DFT results

With vdW-DF-cx, we obtain for hexagonal ZrMoN2 in P-6m2 (biaxially strained by +0.5% in the (0001) plane) a cell volume per atom of 13 Å3/atom.
Calculations on cubic BaSrHfGeO6 in F-43m with DFT-PBEsol yield a cell volume per atom of 13 Å3/atom.
With MACE-MPA-0 (machine-learned potential), we obtain for orthorhombic BaSrRu2O6 in Amm2 (+1% strain applied along the [001] axis) a cell volume per atom of 13 Å3/atom.
With BLYP+U, we obtain for cubic perovskite lead titanate (starting from the Pm-3m structure) a cell volume per atom of 13 Å3/atom. Experimentally, PbTiO3 (P4mm) has a volume of 12.67 Å³/atom (158 K, diffraction).
With DFT-PBEsol, we obtain for rhombohedral InB3N2As2 in R3m (under 8 GPa pressure) a cell volume per atom of 12 Å3/atom.
Calculations on monoclinic InGaSe3 in C2/m with DFT-PBEsol yield a cell volume per atom of 24 Å3/atom.
With rigid-ion Morse (force field), we obtain for ZrGeSi2O8 in P1 a cell volume per atom of 16 Å3/atom.
With DFT (r2SCAN), we obtain for tetragonal BiVO4 (bismuth vanadate) in P4/nbm (+2.4% strain applied along the [100] axis) a cell volume per atom of 13 Å3/atom. When unstrained BiVO4 (Pbcn) is measured, the volume is 13.51 Å³/atom (diffraction).
Calculations on monoclinic LaTaO4 (lanthanum tantalate) in C2/c with DFT-PBE yield a cell volume per atom of 14 Å3/atom. Experimentally, LaTaO4 (Cmc21) has a volume of 13.72 Å³/atom (diffraction).
Calculations on corundum-type indium oxide (biaxially strained by -0.8% in the (0001) plane) with DFT-PBEsol yield a cell volume per atom of 13 Å3/atom. When unstrained In2O3 (R-3c) is measured, the volume is 12.61 Å³/atom (diffraction).
Calculations on orthorhombic GeSi2O6 in C222 (under 12 GPa pressure) with SevenNet-0 (machine-learned potential) yield a cell volume per atom of 14 Å3/atom.
Calculations on rhombohedral LaLuO3 (lanthanum lutetium oxide) in R-3c (under 4 GPa pressure) with DFT-PBEsol yield a cell volume per atom of 14 Å3/atom.
With DFT (r2SCAN), we obtain for hcp Cd in P63/mmc a cell volume per atom of 22 Å3/atom. As measured, it has a volume of 21.59 Å³/atom (diffraction).
Calculations on hexagonal TiMo3S8 in P-6m2 with PBE+D3(BJ) yield a cell volume per atom of 17 Å3/atom.
With PET-OMat-S (machine-learned potential), we obtain for rhombohedral LiPd4CuAl2 in R-3m a cell volume per atom of 14 Å3/atom.
Calculations on trigonal Sc2GaN3 in P-3m1 (biaxially strained by +0.5% in the (0001) plane) with PET-OMAD-S (machine-learned potential) yield a cell volume per atom of 11 Å3/atom.
With DFT-PBE, we obtain for trigonal Cd2SSe in P3m1 a cell volume per atom of 28 Å3/atom.
Calculations on monoclinic LiBeN in P2_1/c with DFT-PBEsol yield a cell volume per atom of 8 Å3/atom. In experiments on LiBeN (P21/c), the volume is 8.58 Å³/atom (diffraction).
With DFT-PBEsol, we obtain for AlB2-type vanadium diboride (-0.8% strain applied along the [1-100] axis) a cell volume per atom of 8 Å3/atom. In the lab, unstrained VB2 (P6/mmm) shows a volume of 7.82 Å³/atom (diffraction).
With PBE+D3(BJ), we obtain for monoclinic NbPtTe4 in P2/m (under 1.5 GPa pressure) a cell volume per atom of 25 Å3/atom.
With MACE-MPA-0 (machine-learned potential), we obtain for tetragonal Sr2Sn2O5Te in I422 (under 2 GPa pressure) a cell volume per atom of 17 Å3/atom.
Calculations on orthorhombic InAlSb2 in Pmn2_1 (biaxially strained by -1.5% in the (100) plane) with SevenNet-l3i5 (machine-learned potential) yield a cell volume per atom of 33 Å3/atom.
Calculations on cubic InS (indium monosulfide) in Fm-3m with PET-MAD-S 1.6 (machine-learned potential) yield a cell volume per atom of 22 Å3/atom. Measurements on InS (Pnnm) find a volume of 23.29 Å³/atom (diffraction).
Calculations on cubic V2AlO4 in Fd-3m with DFT-PBE yield a cell volume per atom of 10 Å3/atom. Experimentally, V2AlO4 (Fd-3m) has a volume of 9.82 Å³/atom (diffraction).